Simulation summary

DFT (PBEsol) gives Ag7Al (I4/mmm) (remark: without LO-TO splitting) a highest Γ-point phonon frequency of 207 cm-1.
PET-MAD-S 1.6 (machine-learned potential) predicts that WTiSi2C4 (P3m1) (remark: without LO-TO splitting) has a highest Γ-point phonon frequency of 859 cm-1.
MACE-MPA-0 (machine-learned potential) gives IrIn2O6 (Pnnm) (remark: without LO-TO splitting) a highest Γ-point phonon frequency of 661 cm-1.
DFT (PBEsol) predicts that V2ZnN (R-3m) (remark: without LO-TO splitting) has a highest Γ-point phonon frequency of 668 cm-1.
DFT (PBEsol) gives Ca4RhAu3 (R-3m) (remark: without LO-TO splitting) a highest Γ-point phonon frequency of 220 cm-1.
PET-MAD-S 1.6 (machine-learned potential) gives ordered In0.5Al0.5P0.25Sb0.75 (Cm) (remark: without LO-TO splitting) a highest Γ-point phonon frequency of 378 cm-1.
DFT (PBEsol) predicts that AgSO4 (I-4) (remark: without LO-TO splitting) has a highest Γ-point phonon frequency of 1012 cm-1. Experimentally, AgSO4 (beta, monoclinic CuSO4-related, P21/c) has a highest zone-centre phonon of 1184 cm⁻¹ (powder, Raman spectroscopy).
PET-OMat-S (machine-learned potential) predicts that Au8Ge (I4/mmm) (remark: without LO-TO splitting) has a highest Γ-point phonon frequency of 116 cm-1.